{"formula": "LaAg2Al2", "sg": "I4/mmm", "xc": "PET-OMat-S (machine-learned potential)", "formation energy [eV per atom]": -0.37}
{"formula": "CsKTlGaPb2", "sg": "Pmm2, No. 25", "case": "superlattice with a 1 + 1 repeat", "xc": "LDA", "remark": "doubtful: it includes the strain energy of another functional's geometry", "formation energy [eV per atom]": -0.15}
{"formula": "Ti2GaN", "sg": "P63/mmc, No. 194", "xc": "PET-OMAD-S (machine-learned potential)", "formation energy [eV per atom]": -1.36}
{"formula": "V2IrRh", "sg": "Cmmm, No. 65", "case": "superlattice with a 2 + 2 repeat", "xc": "r²SCAN", "formation energy [eV per atom]": -0.52}
{"formula": "IrSnPb", "sg": "P4/mmm, No. 123", "case": "superlattice with a 2 + 2 repeat", "xc": "PET-OMAD-S (machine-learned potential)", "formation energy [eV per atom]": -0.06}
{"formula": "TiCo2Rh", "sg": "P4/mmm, No. 123", "xc": "RPA@PBEsol", "remark": "doubtful: it includes the strain energy of another functional's geometry", "formation energy [eV per atom]": -0.30}
{"formula": "BeGa2Te4", "sg": "I-4", "xc": "rSCAN", "remark": "doubtful: it includes the strain energy of another functional's geometry", "formation energy [eV per atom]": -0.44}
{"formula": "MgAuB4", "sg": "P6/mmm, No. 191", "case": "superlattice with a 1 + 1 repeat", "xc": "AM05", "formation energy [eV per atom]": 0.25}
{"formula": "V2Rh", "sg": "C2/m, No. 12", "xc": "LDA", "remark": "doubtful: it includes the strain energy of another functional's geometry", "formation energy [eV per atom]": -0.24}
{"formula": "SrPtSn2Ge", "sg": "I4mm, No. 107", "xc": "HSE", "formation energy [eV per atom]": -0.67}
{"formula": "NiCu3", "sg": "I4/mmm, No. 139", "xc": "BLYP", "remark": "doubtful: it includes the strain energy of another functional's geometry", "formation energy [eV per atom]": 0.04}
{"formula": "Ta3Sb", "sg": "Pm-3n", "xc": "GGA-PBEsol", "formation energy [eV per atom]": -0.15}
{"formula": "Ti4Cu3Ni3", "sg": "Cmme, No. 67", "case": "superlattice with a 2 + 2 repeat", "xc": "GGA-PBEsol", "formation energy [eV per atom]": -0.27}
{"formula": "MnCo2Ge", "sg": "Fm-3m, No. 225", "xc": "MACE-MPA-0 (machine-learned potential)", "formation energy [eV per atom]": -0.26, "measured": "formation enthalpy -127 kJ/mol (give or take 0.031, at 298 K, by direct synthesis calorimetry)"}
{"formula": "InHS", "sg": "P-1, No. 2", "xc": "rev-vdW-DF2", "formation energy [eV per atom]": -0.38}
{"formula": "TiCo2CuGa2", "sg": "Amm2", "xc": "GGA-PBEsol", "formation energy [eV per atom]": -0.32}